First-principles data

compound & space group & theory & result & experimental value \\
\hline
triclinic Na$_{23}$LiGe$_2$Si$_9$O$_{32}$(O$_2$)$_2$ & P1 & DFT-HSE06 & net magnetic moment 0.0 μB/atom & - \\
calcium oxide (CaO) & - & r2SCAN+rVV10 & volume 14 Å³/atom & volume = 13.97 Å³/atom (293 K, diffraction) \\
orthorhombic niobium indium carbide (Nb$_2$InC) & Cmcm & DFT-r2SCAN & formation energy -0.4 eV/atom & - \\
orthorhombic GaReO$_5$ & P2$_1$2$_1$2$_1$ & DFT-r2SCAN & net magnetic moment 0.0 μB/atom & - \\